compound	space group	case	method	remark	result	experiment
CoSe	No. 194	constrained to the TiSe lattice	DFT (PBE)	-	avg. NN distance rNN 2.608 Å; average Co-site bond length (6 nearest neighbors) 2.608 Å	-
Hf2TiSiO8	No. 119	under uniaxial strain of +2.4% in the [110] direction	HSE03	-	calculated energy gap 5.26 eV	-
CuMnP	P4/nmm	-1.2% uniaxial strain along [100]	MACE-MPA-0 (machine-learned potential)	-	cell volume per atom 11.6 Å³ per atom	-
Ti3NbC4	No. 166	-	MACE-MPA-0 (machine-learned potential)	-	bulk modulus K 281 GPa	-
NbMoReWS8	No. 25	(010) plane strained biaxially by +2%	r2SCAN+D3(BJ)	-	cell volume per atom 18.6 Å³ per atom	-
CeRhCd2In3	No. 115	(100) plane strained biaxially by +3%	PET-OMat-S (machine-learned potential)	-	strain energy 14.34 meV per atom; mean in-plane normal stress in the tension-positive convention 2.923 GPa	-
CuO	No. 131	-	PET-OMAD-S (machine-learned potential)	without LO-TO splitting	highest-frequency Γ mode without LO–TO splitting 528 cm⁻¹	CuO (monoclinic tenorite, C2/c): highest zone-centre phonon 633.5 cm⁻¹ (powder, in situ Raman)
YAl2	Fd-3m	+0.5% biaxial strain in the (001) plane	DFT (PBEsol)	-	electronic density of states near the Fermi level (within about 0.2 eV) 0.595 states/eV per atom; strain energy 0.536 meV per atom; mean in-plane normal stress in the tension-positive convention 1.002 GPa	-
Ga2AlAs3	No. 44	(001) plane strained biaxially by -1%	revPBE	-	orientationally averaged effective hole mass (harmonic average) 0.149 m0	-
L12 MnPd3	Pm-3m	-	vdW-DF-cx	-	net magnetic moment μ 1.12 μB/atom	-
MoS2	-	isolated sheet, uniaxial strain εxx = +2%, x ∥ shortest lattice vector	DFT-LDA	-	valence band maximum below the vacuum level 6.10 eV	-
AgCuAl3	No. 8	-	EAM (force field)	doubtful: it relaxed to a cell whose proportions differ from the given one's by over 8%	cell volume per atom 15.8 Å³ per atom	-
ZnAg3	No. 221	-	CHGNet 0.3.0 (machine-learned potential)	-	polycrystalline longitudinal elastic wave velocity vl 3.422 km/s; S-wave velocity of the polycrystalline material 1.268 km/s; Debye temperature from elastic constants 166.0 K	-
AsGa2AlP4	P-4m2	-	DFT (PBEsol)	-	Fermi-level density of states 0.172 states/eV per atom	-
A15 Nb3Au	-	under uniaxial strain of +3% in the [110] direction	DFT (PBEsol)	-	cell volume per atom 17.4 Å³ per atom	unstrained Nb3Au (Pm-3n): volume 17.66 Å³/atom (diffraction)
WSTe	No. 187	-	r2SCAN+rVV10	-	heat of formation -0.43 eV/atom	-
Ga2Al4AsPSb4	No. 156	-	PET-OMAD-S (machine-learned potential)	-	cell volume per atom 26.3 Å³ per atom	-
Rb3Mn2VO6	No. 2	-	PBE+U	-	cell parameter a 6.557 Å; lattice constant b 8.046 Å; c-axis lattice parameter 8.661 Å	-
CaF2-type NiSi2	-	(111) plane strained biaxially by +1%	WC	-	electronic density of states near the Fermi level (within about 0.2 eV) 0.310 states/eV per atom; average vF 6.735 10⁵ m/s	-
CaTi2GeO6	No. 225	-	optB88-vdW	-	CBM effective mass 0.57 m0	-
LiGaC	No. 216	-	BLYP	-	orientationally averaged effective hole mass (harmonic average) 0.245 m0	-
NiCu9	No. 187	-	DFT (PBEsol)	-	net magnetic moment μ 0.01 μB/atom	-
TiSSe	No. 164	-	r2SCAN+D3(BJ)	-	electronic density of states near the Fermi level (within about 0.2 eV) 0.216 states/eV per atom; modulus of rigidity (Hill average) 29.14 GPa; Young's modulus E in the Hill approximation 70.64 GPa; elastic constant C11 136.7 GPa; elastic constant C12 28.57 GPa; elastic constant C13 11.77 GPa	-
K2OsH5Br	No. 107	-	DFT (PBEsol)	not the ground state	max. atomic spin moment ms 1.177 Bohr magnetons	-